First-principles data

- Li3Al2GaO6 in C2/m, (010) surface, 4.3 Å film: HSE06@PBE ionisation energy 6.74 eV
- Ga3AsSb2 in Imm2, (010) slab, 19.0 Å film: HSE06+D3(BJ) ionisation energy 4.92 eV
- Sb2Se3 in Pnma, two-dimensional structure, 2 layers: DFT (LDA) ionisation energy 5.26 eV; vs experiment: Sb2Se3 (orthorhombic, Pbnm setting, Pnma): ionisation energy 5.13 eV ((100) face, XPS valence band edge and secondary electron cut-off)
- LiCl, (110) film, about 7 Å thick: DFT-r2SCAN ionisation energy 7.12 eV
- SnPb4SeTe4 in R3m, (11-20) slab, 9.1 Å film: DFT-PBE ionisation energy 4.73 eV
- SnO in Pmn2_1, two-dimensional structure, 2 layers: optB86b-vdW ionisation energy 5.31 eV; vs experiment: SnO (P4/nmm): ionisation energy 4.65 eV (film, p-type, measured in air, photoelectron spectroscopy in air)
- AlBN2 in P3m1, (11-20) surface, 8.6 Å film: DFT-r2SCAN ionisation energy 5.31 eV
- AlGaInAs3, thin film exposing the (010) face, about 10 Å thick ({100} on the underlying tetragonal axes): DFT-r2SCAN ionisation energy 5.24 eV
- K2NiF4-type PbBa2O4, (001) slab, 20.1 Å film: HSE06@PBE ionisation energy 4.91 eV
- SnGeSe2 in Pmc2_1, two-dimensional structure, 2 layers: DFT-PBE (remark: doubtful) ionisation energy 4.72 eV
- MgGeN2 in R3m, (11-20) surface, 6.4 Å film: DFT-PBEsol ionisation energy 5.09 eV
- Sc2SeTe2, two-dimensional structure: DFT-PBEsol (remark: doubtful) ionisation energy 5.32 eV